Calculated properties

Crystal & Symmetry & Case & observed & Theory & Remark & Result \\
\hline
BiSbSeTe$_{2}$ & No. 8 & +1% (001) biaxial strain & - & r2SCAN0 & - & calculated smallest direct gap 1.198 eV \\
rock-salt calcium monosulfide & - & - & volume = 23.03 Å³/atom (diffraction) & DFT (r2SCAN) & - & volume 23.1 Å³ per atom \\
GeP$_{2}$Te$_{4}$ & No. 119 & - & - & DFT (PBE) & doubtful: it includes the strain energy of another functional's geometry & formation energy 0.23 eV per atom \\
wurtzite BP & P63mc & at 2.5 GPa & BP (zinc blende, F-43m) at ambient pressure: highest zone-centre phonon = 794 cm⁻¹ (300 K, Raman scattering) & WC & without LO-TO splitting & highest zone-center phonon 830 cm⁻¹ \\
ordered W$_{0.75}$Mo$_{0.25}$Se$_{2}$ & No. 187 & -0.75% axial strain in the [1$\bar{1}$00] direction & - & rev-vdW-DF2 & - & mean transverse strain 0.133 % \\
HfSiC$_{2}$ & No. 160 & - & - & DFT (r2SCAN) & - & calculated band gap 1.56 eV \\
indium(II) sulfide & - & isolated sheet, in-plane uniaxial ε = +0.75%, ⊥ shortest lattice translation & - & HSE06@PBE & - & ionization energy 6.89 eV \\
Zr$_{4}$C$_{3}$N & No. 221 & - & - & PET-OMAD-S (machine-learned potential) & - & longitudinal speed of sound in a polycrystal 7.853 km/s; transverse speed of sound in a polycrystal 4.716 km/s; elastic Debye temperature 669.9 K \\
ordered Ge$_{0.3}$Si$_{0.7}$ & No. 44 & pressurized to 6 GPa & - & PBEsol0 & - & calculated smallest direct gap 1.476 eV \\
cesium hexaiodozirconate & No. 225 & -0.8% (001) biaxial strain & - & DFT (PBEsol) & - & volume 42.2 Å³ per atom \\
SiGe$_{11}$ & No. 156 & - & - & PET-OMAD-S (machine-learned potential) & - & shear modulus (Hill average) 43.22 GPa; Young's modulus (Hill average) 106.9 GPa; elastic constant C11 130.2 GPa; elastic constant C12 42.22 GPa; elastic constant C13 31.02 GPa; elastic constant C33 139.3 GPa \\
iron(III) oxychloride & No. 13 & +1% [100] uniaxial strain, lateral dimensions fixed & - & DFT (LDA) & - & magnetic moment 0.00 μB per atom \\
TaSnTiS$_{6}$ & - & isolated sheet & - & SCAN & doubtful: it includes the strain energy of another functional's geometry & formation energy -1.00 eV per atom \\
CuAu$_{2}$Pd$_{2}$Co & No. 6 & -2% (001) biaxial strain & - & DFT (PBE) & - & density of states within about 0.2 eV of the Fermi level 0.859 states/eV per atom; spin polarisation near the Fermi level -56.55 %; largest spin moment on one atom 1.935 μB; energy relative to the unstrained cell 10.78 meV/atom; mean in-plane stress, positive in tension -5.786 GPa \\
anatase TiO2 & I41/amd & +0.75% biaxial strain in the (001) plane & - & Buckingham (force field) & - & energy relative to the unstrained cell 1.674 meV/atom; mean in-plane stress, positive in tension 3.125 GPa \\
α-GeSe & Pnma & - & band gap = 1.16 eV (orthorhombic) & hybrid DFT (HSE06) & - & calculated band gap 1.17 eV \\